Simulation summary

Zn2NCl [R3m], -2% (0001) biaxial strain by r2SCAN+rVV10 → calculated smallest direct gap 0.186 eV [observed: unstrained Zn2NCl (Pna21): band gap 3.21 eV]
Li2GeTeO6 [R3], -1.5% biaxial strain parallel to (11-20), zero out-of-plane strain by HSE06@PBE → calculated smallest direct gap 3.544 eV [observed: unstrained Li2GeTeO6 (R3): band gap 4.65 eV (powder, diffuse reflectance)]